DFT results

Within HSE, Na2Li2HfO4 (C2/m) is found to have a computed smallest direct gap of 4.921 eV.
Within HSEsol, Pb4O2F2IBr (Cmm2) is found to have a mean electron effective mass of 0.31 m_e.
Mg2Sc6N (Fm-3m) was studied in DFT-LDA, where its density of states within about 0.2 eV of the Fermi level equals 1.217 states/eV per atom, its shear modulus (Hill average) equals 42.05 GPa, its Young's modulus (Hill average) equals 105.1 GPa, its elastic constant C11 equals 102.2 GPa, its elastic constant C12 equals 54.09 GPa and its elastic constant C44 equals 61.13 GPa.
Within GGA-PBEsol, Co2NiAl (P4/mmm) (ε_[110] = -2%, uniaxial) (remark: without LO-TO splitting) is found to have a highest zone-center phonon frequency of 381 cm-1.
Within HSE12, Nb3Ru2Mo4 (P-3m1) (remark: doubtful) is found to have a density of states within about 0.2 eV of the Fermi level of 0.665 states/eV per atom.
Na2AlInH8 (Amm2) was studied in r²SCAN (remark: doubtful), where its hole mass (harmonic mean over directions) equals 1.503 m_e.
TiNb5Fe4Pd2 (I4/mmm) was studied in r²SCAN, where its density equals 9.052 g/cm³, its mean distance to the nearest neighbour equals 2.628 Å, its lattice constant a equals 4.067 Å, its lattice constant c equals 21.04 Å, its mean distance from Ti to its 8 nearest neighbours equals 2.511 Å and its mean distance from Nb to its 8 nearest neighbours equals 2.724 Å.
Ca2PdCuP2 (P-6m2) was studied in GGA-PBEsol, where its phonon-limited resistivity at 300 K equals 22 μΩ cm.
Within r²SCAN, Na3H2F (P-3m1) is found to have a mean electronic relative permittivity of 2.465, a long-wavelength refractive index (mean over directions) of 1.570 and a birefringence (extraordinary less ordinary index) of -0.040.
Hf4AlPC2 (P-6m2) (at the lattice parameters of Hf4InPC2) was studied in HSE, where its computed band gap equals 0.0 eV.
PtCuPSe2 (Cmc21) was studied in GGA-PBEsol, where its volume equals 18 Å³/atom.
Within r²SCAN, BaRuAs (P4/nmm) (+1% equibiaxial strain in (001)) is found to have a lattice constant a of 4.241 Å, a lattice constant c of 9.862 Å, a density of 5.867 g/cm³, a mean distance to the nearest neighbour of 2.760 Å, a shortest distance from Ru to its first shell of neighbours of 2.448 Å and a longest distance from Ru to its first shell of neighbours of 2.448 Å.
Within LAK, Bi2OS2 (P4/nmm) (+3% equibiaxial strain in (001)) is found to have a computed smallest direct gap of 1.410 eV. As measured, Bi2OS2 (P4/nmm) has an optical gap of 0.99 eV (from a Tauc plot that assumes a direct transition, at an unstated temperature, by diffuse reflectance, on a powder).
Within TPSS, vacancy-ordered double perovskite Cs2PtCl6 (Fm-3m) (at 1 GPa) is found to have a computed smallest direct gap of 2.139 eV. Experimentally, Cs2PtCl6 (Fm-3m) at ambient pressure has an optical gap of 2.16 eV (powder).
WIr (P4/mmm) was studied in GGA-PBEsol, where its elastic Debye temperature equals 424.4 K.
Y3Sc2Ga2N7 (R-3m) (on the lattice of Y3Sc2Al2N7) was studied in r²SCAN, where its mean distance to the nearest neighbour equals 2.265 Å and its mean distance from the Ga site to its 6 nearest neighbours equals 2.198 Å.
Al3BN2As2 (Cm) was studied in r²SCAN (remark: without LO-TO splitting), where its highest zone-center phonon frequency equals 773 cm-1.
Fe5Sn (Cmmm) was studied in r²SCAN, where its density equals 8.284 g/cm³, its mean distance to the nearest neighbour equals 2.522 Å, its lattice constant a equals 4.105 Å, its lattice constant b equals 12.09 Å, its lattice constant c equals 3.214 Å and its mean distance from the Sn site to its 14 nearest neighbours equals 2.788 Å.
Within PET-OMat-S (machine-learned potential), Ti2Pd3 (C2/m) is found to have a volume of 16 Å³/atom. Experiment gives Ti2Pd3 (Cmcm) a volume of 15.33 Å³/atom (diffraction).
V8NiPd2Pt (C2/m) was studied in optB88-vdW (remark: doubtful: it includes the strain energy of another functional's geometry), where its energy of mixing from V4NiPd and V4PdPt in the Cmmm structure equals 4.948 meV/atom.
Within WC, ordered W2.5Mo0.5Al (P-4m2) (remark: doubtful: it includes the strain energy of another functional's geometry) is found to have a formation energy of -0.1 eV/atom.
Within SevenNet-l3i5 (machine-learned potential), Mo2Al3 (C2/m) (remark: doubtful: it relaxed to a cell whose proportions differ from the given one's by over 8%) is found to have a lowest optical phonon at the zone centre (negative if imaginary) of 119.5 cm⁻¹.
ScZr2PdCu2Al3 (Amm2) was studied in WC, where its density of states within about 0.2 eV of the Fermi level equals 0.696 states/eV per atom.
Within HSE, Li2CsI3 (P-4m2) (pressurized to 4 GPa) is found to have a volume of 32 Å³/atom.